Crystal  Symmetry  Case  Functional  Calculated E_g [eV]  measured
MgHg4SeTe4  #44  -  r2SCAN+SOC  0.00  -
BeZnTe2  P3m1  -1.5% biaxial strain in the (0001) plane  r²SCAN  2.00  -
YOBr  #129  in the unit cell of LaOBr  evGW0@PBEsol  5.74  -
PtAg3  #221  pressurized to 8 GPa  WC  0.00  -
Pt5GaP  #123  uniaxially strained by -3% along [110]  LDA  0.00  -
AlSi2HS  #156  in the unit cell of GaSi2HS  TASK  1.97  -
chalcopyrite CuGaSe2  #122  +2.25% (110) biaxial strain  HSEsol  1.26  unstrained CuGaSe2 (chalcopyrite, I-42d): band gap 1.7 eV
Ca2AgCd  #123  -  HSEsol  0.00  -
Au3B2  #167  in the unit cell of Pt3B2  HSE06  0.00  -
HfTeF2  #160  -  TPSS  1.41  -
Ag2CdSnSe4  #121  +3% (110) biaxial strain  HSE06  0.65  -
Ga5P2As3  #160  in the unit cell of In5P2As3  PBE0+SOC  0.31  unstrained GaAs0.6P0.4 (alloy, F-43m): band gap 1.91 eV (300 K)
beta-AgAlO2  -  uniaxially strained by +4.5% along [001]  vdW-DF-C09  0.82  unstrained AgAlO2 (Pna21): band gap 2.83 eV
NaSe  #160  -  HSEsol  1.28  -
Te  #221  -  r²SCAN  0.00  Te (P3121): band gap 0.33 eV (298 K)
Ge3P4  #176  -  WC  0.00  -